Crystal & Symmetry & Theory & Computed band gap [eV] & observed \\
\hline
Ca$_2$RhIrSb$_2$ & Ibam & HSE06 & 0.00 & - \\
C$_{10}$H$_{24}$Br$_6$Ga$_2$P$_2$ & P-1 & HSE06 & 5.36 & - \\
EuFe$_2$P$_2$ & I4/mmm & HSE06 & 0.00 & band gap 0 eV (metallic, no gap) \\
C8H20AgBiI5N & P-1 & HSE06 & 3.49 & - \\
YbGa$_2$Se$_4$ & Cccm & HSE06 & 1.73 & - \\
LaYSn$_6$ & P4/mmm & r²SCAN & 0.00 & - \\
Cs3Nb2I9 & P63/mmc & r2SCAN+rVV10 & 0.59 & - \\
Rb$_3$NaIr$_2$O$_8$ & C2/m & r²SCAN & 0.72 & - \\
Ba$_{12}$Zn$_6$In & Im-3 & r²SCAN & 0.00 & - \\
Ni14RhGa & Amm2 & r²SCAN & 0.00 & - \\
PdSc$_3$O$_6$ & R-3 & HSE06 & 2.49 & - \\
LaRu$_2$Zn$_2$C & P4/mmm & r²SCAN & 0.00 & - \\